Calculated properties

Calculations on GeSi3 (space group Cmcm) with DFT-LDA yield a Hill-averaged shear modulus GH of 64.15 GPa, a Young's modulus (Voigt–Reuss–Hill average) of 155.9 GPa, a Poisson's ratio (Hill) of 0.215, an empirically predicted hardness HV of 9.687 GPa and a polycrystalline longitudinal sound velocity of 7.380 km s⁻¹.

With GFN1-xTB (tight binding), we obtain for In3Ga2P5 (space group R3m) a Hill-averaged shear modulus GH of 30.76 GPa, a Young's modulus (Voigt–Reuss–Hill average) of 80.54 GPa, an elastic constant C11 of 113.5 GPa, an elastic constant C12 of 48.23 GPa, an elastic constant C13 of 44.93 GPa and an elastic constant C33 of 131.5 GPa.

Calculations on In3PAsSb (space group Cm) with SevenNet-0 (machine-learned potential) yield a Hill-averaged shear modulus GH of 14.91 GPa, a Young's modulus (Voigt–Reuss–Hill average) of 39.99 GPa, a Poisson's ratio (Hill) of 0.341, an empirically predicted hardness HV of 2.252 GPa, a polycrystalline longitudinal sound velocity of 3.456 km s⁻¹ and an isotropic aggregate VS of 1.697 km s⁻¹.

Calculations on titanium orthosilicate (TiSiO4) (space group Cmmm) with DFT (PBE) yield a Hill-averaged shear modulus GH of 144.7 GPa and a Young's modulus (Voigt–Reuss–Hill average) of 360.1 GPa.

Calculations on CoNiSn2 (space group P4/mmm) with PET-OMat-S (machine-learned potential) yield a Hill-averaged shear modulus GH of 8.04 GPa, a Young's modulus (Voigt–Reuss–Hill average) of 23.51 GPa, an elastic constant C11 of 123.9 GPa, an elastic constant C12 of 90.91 GPa, an elastic constant C13 of 97.39 GPa and an elastic constant C33 of 124.5 GPa.

With MACE-MPA-0 (machine-learned potential), we obtain for MgCd4Te5 (space group Imm2) a Hill-averaged shear modulus GH of 11.89 GPa and a Young's modulus (Voigt–Reuss–Hill average) of 31.82 GPa.

With PET-OMAD-S (machine-learned potential), we obtain for Hf2ZrCN2 (space group P3m1) a Hill-averaged shear modulus GH of 154.4 GPa, a Young's modulus (Voigt–Reuss–Hill average) of 381.3 GPa, an elastic constant C11 of 437.9 GPa, an elastic constant C12 of 129.6 GPa, an elastic constant C13 of 155.1 GPa and an elastic constant C33 of 398.6 GPa.

With MACE-MPA-0 (machine-learned potential), we obtain for Cs2AgInF6 (space group Fm-3m) (in the Cs2NaInF6 lattice) a Hill-averaged shear modulus GH of 15.58 GPa, a Young's modulus (Voigt–Reuss–Hill average) of 42.73 GPa, an elastic constant C11 of 78.60 GPa, an elastic constant C12 of 43.58 GPa, an elastic constant C44 of 14.41 GPa and a Poisson's ratio (Hill) of 0.371.

Calculations on manganese(II) iodide (MnI2) (space group C2/m) with rVV10 yield a Hill-averaged shear modulus GH of 11.12 GPa, a Young's modulus (Voigt–Reuss–Hill average) of 28.59 GPa, a largest on-site spin moment of 4.396 μ_B and a Poisson's ratio (Hill) of 0.285. In experiments on MnI2 (trigonal, P-3m1), the ordered moment is 4.6 μB (for Mn, 1.3 K).

Calculations on Sn3SeTe2 (space group P-3m1) with DFT (PBEsol) yield a Hill-averaged shear modulus GH of 30.65 GPa, a Young's modulus (Voigt–Reuss–Hill average) of 76.25 GPa, an elastic constant C11 of 89.22 GPa, an elastic constant C12 of 22.82 GPa, an elastic constant C13 of 37.87 GPa and an elastic constant C33 of 71.25 GPa.

With PET-OMAD-S (machine-learned potential), we obtain for Cd3S2Te (space group I-4m2) a Hill-averaged shear modulus GH of 14.51 GPa, a Young's modulus (Voigt–Reuss–Hill average) of 39.86 GPa, an elastic constant C11 of 80.86 GPa, an elastic constant C12 of 32.53 GPa, an elastic constant C13 of 46.28 GPa and an elastic constant C33 of 60.95 GPa.

Calculations on cubic lead hafnate with DFT (PBEsol) yield a Hill-averaged shear modulus GH of 96.94 GPa, a Young's modulus (Voigt–Reuss–Hill average) of 247.8 GPa, an elastic constant C11 of 365.6 GPa, an elastic constant C12 of 96.03 GPa and an elastic constant C44 of 77.55 GPa.

With SevenNet-l3i5 (machine-learned potential), we obtain for Ti7NbN8 (space group C2/m) a Hill-averaged shear modulus GH of 133.5 GPa, a Young's modulus (Voigt–Reuss–Hill average) of 348.6 GPa, a Poisson's ratio (Hill) of 0.305, a polycrystalline longitudinal sound velocity of 9.122 km s⁻¹, an isotropic aggregate VS of 4.829 km s⁻¹ and a Debye temperature from elastic constants of 751.2 K.

Calculations on rock-salt lead telluride with DFT (PBEsol) yield a Hill-averaged shear modulus GH of 27.27 GPa, a Young's modulus (Voigt–Reuss–Hill average) of 68.04 GPa, an elastic constant C11 of 126.1 GPa, an elastic constant C12 of 4.31 GPa and an elastic constant C44 of 14.85 GPa. Measurements on it find a shear modulus of 22 GPa (cubic, polycrystal, 293 K), a Young's modulus of 56 GPa (cubic, polycrystal, 293 K, isotropic average from single-crystal data), a C11 of 108 GPa (303.2 K, measured by Houston et al.), a C12 of 8 GPa (cubic) and a C44 of 13 GPa (altaite, 298 K).

With PET-MAD-S 1.6+D3(BJ) (machine-learned potential), we obtain for Ag4I3Cl (space group Pm-3m) a Hill-averaged shear modulus GH of 12.11 GPa, a Young's modulus (Voigt–Reuss–Hill average) of 33.09 GPa, an elastic constant C11 of 66.14 GPa, an elastic constant C12 of 28.86 GPa, an elastic constant C44 of 9.01 GPa and a Poisson's ratio (Hill) of 0.366.

Calculations on Sr3HfSn2O9 (space group P4/mmm) with MACE-MPA-0 (machine-learned potential) yield a Hill-averaged shear modulus GH of 89.42 GPa, a Young's modulus (Voigt–Reuss–Hill average) of 222.9 GPa, an elastic constant C11 of 291.6 GPa, an elastic constant C12 of 72.28 GPa, an elastic constant C13 of 74.58 GPa and an elastic constant C33 of 292.6 GPa.

With rigid-ion Morse (force field), we obtain for gadolinium aluminate (GdAlO3) (space group P3m1) (remark: doubtful: it relaxed to a cell whose proportions differ from the given one's by over 8%) a Hill-averaged shear modulus GH of 36.99 GPa, a Young's modulus (Voigt–Reuss–Hill average) of 99.96 GPa, an elastic constant C11 of 211.7 GPa, an elastic constant C12 of 120.9 GPa, an elastic constant C13 of 60.96 GPa and an elastic constant C33 of 142.6 GPa. As measured, GdAlO3 (perovskite, Pnma) has a shear modulus of 120 GPa (isotropic aggregate).

Calculations on Ta3Ir3Ge2Si (space group P-6) with MACE-MPA-0 (machine-learned potential) yield a Hill-averaged shear modulus GH of 71.02 GPa, a Young's modulus (Voigt–Reuss–Hill average) of 194.2 GPa, an elastic constant C11 of 320.0 GPa, an elastic constant C12 of 218.1 GPa, an elastic constant C13 of 197.2 GPa and an elastic constant C33 of 323.3 GPa.

With PET-OMat-S (machine-learned potential), we obtain for Cd2Zn2S3Se (space group P3m1) a Hill-averaged shear modulus GH of 22.20 GPa, a Young's modulus (Voigt–Reuss–Hill average) of 58.69 GPa, an elastic constant C11 of 80.95 GPa, an elastic constant C12 of 40.15 GPa, an elastic constant C13 of 36.72 GPa and an elastic constant C33 of 108.2 GPa.

With MACE-MPA-0+D3(BJ) (machine-learned potential), we obtain for MgZn4Te5 (space group R3m) a Hill-averaged shear modulus GH of 17.62 GPa, a Young's modulus (Voigt–Reuss–Hill average) of 47.30 GPa, an elastic constant C11 of 79.32 GPa, an elastic constant C12 of 37.36 GPa, an elastic constant C13 of 32.23 GPa and an elastic constant C33 of 87.44 GPa.

With PET-OMat-S (machine-learned potential), we obtain for L10 manganese aluminum a Hill-averaged shear modulus GH of 90.99 GPa, a Young's modulus (Voigt–Reuss–Hill average) of 224.2 GPa, an elastic constant C11 of 299.5 GPa, an elastic constant C12 of 49.72 GPa, an elastic constant C13 of 92.12 GPa and an elastic constant C33 of 197.4 GPa.

Calculations on 2H-CuGaO2 (space group P63/mmc) with DFT (r2SCAN) yield a Hill-averaged shear modulus GH of 66.49 GPa, a Young's modulus (Voigt–Reuss–Hill average) of 177.0 GPa, an elastic constant C11 of 260.8 GPa, an elastic constant C12 of 92.47 GPa and an elastic constant C13 of 106.5 GPa.

With PET-MAD-S 1.6 (machine-learned potential), we obtain for hexagonal diamond silicon (space group P6_3/mmc) a Hill-averaged shear modulus GH of 55.53 GPa, a Young's modulus (Voigt–Reuss–Hill average) of 137.4 GPa, an elastic constant C11 of 166.7 GPa, an elastic constant C12 of 53.71 GPa, an elastic constant C13 of 36.86 GPa and an elastic constant C33 of 197.3 GPa. As measured, Si (Fd-3m) has a Young's modulus of 169 GPa (single crystal, bulk crystal). As measured, Si (diamond, Fd-3m) has a shear modulus of 67 GPa (298 K, in the (111) plane).

With SevenNet-0 (machine-learned potential), we obtain for SnCdF4 (space group R-3m) a Hill-averaged shear modulus GH of 15.95 GPa, a Young's modulus (Voigt–Reuss–Hill average) of 45.05 GPa, an elastic constant C11 of 99.59 GPa, an elastic constant C12 of 72.99 GPa, an elastic constant C13 of 79.29 GPa and an elastic constant C33 of 110.7 GPa.

With MACE-MPA-0 (machine-learned potential), we obtain for Ir4NiSi10 (space group I4/m) a Hill-averaged shear modulus GH of 34.23 GPa, a Young's modulus (Voigt–Reuss–Hill average) of 96.59 GPa, an elastic constant C11 of 218.7 GPa, an elastic constant C12 of 155.9 GPa, an elastic constant C13 of 166.1 GPa and an elastic constant C33 of 217.3 GPa.

Calculations on TiCoNi2Al4 (space group Pm) with PET-OMat-S (machine-learned potential) yield a Hill-averaged shear modulus GH of 34.96 GPa, a Young's modulus (Voigt–Reuss–Hill average) of 94.55 GPa, a Poisson's ratio (Hill) of 0.352, a polycrystalline longitudinal sound velocity of 5.619 km s⁻¹, an isotropic aggregate VS of 2.684 km s⁻¹ and a Debye temperature from elastic constants of 371.1 K.

Calculations on GaAlN2 (space group P4/mmm) (in the ScAlN2 lattice) with DFT (PBEsol) yield a Hill-averaged shear modulus GH of 115.8 GPa, a Young's modulus (Voigt–Reuss–Hill average) of 275.3 GPa, an elastic constant C11 of 385.8 GPa, an elastic constant C12 of -58.10 GPa and an elastic constant C13 of 117.6 GPa.

Calculations on HfZrGe2O8 (space group C222) with DFT (PBE) yield a Hill-averaged shear modulus GH of 56.73 GPa, a Young's modulus (Voigt–Reuss–Hill average) of 153.1 GPa, a Poisson's ratio (Hill) of 0.349, a polycrystalline longitudinal sound velocity of 6.435 km s⁻¹ and an isotropic aggregate VS of 3.099 km s⁻¹.

With GFN1-xTB (tight binding), we obtain for Al2PAs (space group P3m1) a Hill-averaged shear modulus GH of 32.96 GPa, a Young's modulus (Voigt–Reuss–Hill average) of 85.20 GPa, an elastic constant C11 of 116.7 GPa, an elastic constant C12 of 51.72 GPa, an elastic constant C13 of 35.46 GPa and an elastic constant C33 of 137.2 GPa.

Calculations on V2SeS (space group Imm2) with PET-MAD-S 1.6 (machine-learned potential) yield a Hill-averaged shear modulus GH of 79.46 GPa, a Young's modulus (Voigt–Reuss–Hill average) of 201.9 GPa, a Poisson's ratio (Hill) of 0.271, a polycrystalline longitudinal sound velocity of 6.418 km s⁻¹, an isotropic aggregate VS of 3.599 km s⁻¹ and a Debye temperature from elastic constants of 490.1 K.

With rev-vdW-DF2, we obtain for wurtzite indium nitride (space group P6_3mc) a Hill-averaged shear modulus GH of 50.55 GPa, a Young's modulus (Voigt–Reuss–Hill average) of 133.5 GPa, an elastic constant C11 of 197.4 GPa, an elastic constant C12 of 97.27 GPa, an elastic constant C13 of 78.34 GPa and an elastic constant C33 of 211.1 GPa. Experimentally, InN (P63mc) has a C12 of 104 GPa (298 K). Experimentally, InN (P63mc) has a C11 of 225 GPa (film, grazing-incidence inelastic x-ray scattering), a C13 of 108 GPa (film, grazing-incidence inelastic x-ray scattering) and a C33 of 265 GPa (film, grazing-incidence inelastic x-ray scattering).

With MACE-MPA-0 (machine-learned potential), we obtain for LaGa2 (space group P6/mmm) a Hill-averaged shear modulus GH of 49.05 GPa, a Young's modulus (Voigt–Reuss–Hill average) of 116.7 GPa, an elastic constant C11 of 136.2 GPa, an elastic constant C12 of 27.96 GPa, an elastic constant C13 of 34.42 GPa and an elastic constant C33 of 101.7 GPa.